| Formula | Symmetry | System | Theory | Remark | Result | experiment |
|---|---|---|---|---|---|---|
| VHf$_4$SSe$_9$ | P3m1 | at the lattice parameters of Hf$_4$ZrSSe$_9$ | r²SCAN+D3(BJ) | - | density of states within about 0.4 eV of the Fermi level 0.203 states/eV per atom; spin polarisation near the Fermi level 69.89 %; largest spin moment on one atom 1.538 μB | - |
| Pt | R$\bar{3}$m | - | EAM (force field) | - | elastic constant C44 44.32 GPa; Poisson's ratio (Hill average) 0.397; longitudinal speed of sound in a polycrystal 4.032 km/s; transverse speed of sound in a polycrystal 1.664 km/s; elastic Debye temperature 226.3 K | Pt (Fm-3m): Poisson's ratio = 0.39 (298 K, annealed), longitudinal speed of sound = 4152 m/s (polycrystal), transverse speed of sound = 1730 m/s, or 1.73 km/s (293 K), Debye temperature = 240 K (compiled low-temperature limit) |
| Nb2MoIr | Fm-3m | - | PET-OMat-S (machine-learned potential) | without LO-TO splitting | top optical phonon 204 cm⁻¹ | - |
| Ga$_2$PdBr$_4$Cl$_2$ | I4/mmm | - | PET-OMAD-S (machine-learned potential) | - | volume 25.3 Å³ per atom | - |
| SrMgNi2Si2 | P-3m1 | - | HSE06 | doubtful: it includes the strain energy of another functional's geometry | energy of formation -0.49 eV per atom | - |
| AlGaAs$_2$ | C2/m | - | r2SCAN | - | density 4.377 g/cm³; mean distance to the nearest neighbour 2.464 Å; lattice constant a 13.58 Å; lattice constant b 4.019 Å; lattice constant c 6.957 Å; β of the conventional cell 99.86 ° | - |
| Ni$_7$PdPtCo$_3$ | Pmmm | - | PBEsol | - | density of states within about 0.4 eV of the Fermi level 1.398 states/eV per atom; spin polarisation near the Fermi level -69.94 %; largest spin moment on one atom 1.729 μB | - |
| Y$_6$CSb$_2$S$_3$ | C2/m | - | SG4 | - | density of states within about 0.4 eV of the Fermi level 0.307 states/eV per atom | - |
| SnZrHf$_2$O$_8$ | P$\bar{4}$2m | - | r2SCAN | - | energy of formation -3.33 eV per atom | - |
| InNi$_2$Pd | P4/mmm | (001)-plane biaxial strain: +2%, cell clamped out of plane | r2SCAN | - | density of states within about 0.2 eV of the Fermi level 0.761 states/eV per atom; mean Fermi velocity 2.890 10⁵ m/s; spin polarisation near the Fermi level -66.66 %; largest spin moment on one atom 0.449 μB; energy relative to the unstrained cell 11.71 meV/atom; mean in-plane stress, positive in tension 6.558 GPa | - |
| NbGaO$_4$ | P2/c | - | TPSS | - | calculated smallest direct gap 3.360 eV | - |
| Pb$_4$SSe$_2$Te | P4/mmm | - | r2SCAN | - | volume 30.3 Å³ per atom | - |
| CO$_2$ | P4$_2$/mnm | at 4 gigapascals | LDA | - | lowest optical phonon at the zone centre (negative if imaginary) 163.0 cm⁻¹ | - |
| Mn$_2$GeSe$_4$ | I$\bar{4}$2m | -1.6% [001] uniaxial strain | PBEsol+DMFT | - | largest lasting moment of a d shell in the paramagnet 4.703 μB; largest instantaneous moment of a d shell 4.735 μB | - |
| BiPbAu | P3m1 | under biaxial strain of +2% in the (0001) plane | MS0 | - | calculated band gap 0.00 eV | - |
| PbLi$_2$F$_6$ | P321 | - | PET-MAD-S 1.6 (machine-learned potential) | - | elastic constant C44 19.58 GPa; Poisson's ratio (Hill average) 0.297; longitudinal speed of sound in a polycrystal 3.644 km/s; transverse speed of sound in a polycrystal 1.958 km/s; elastic Debye temperature 285.5 K | - |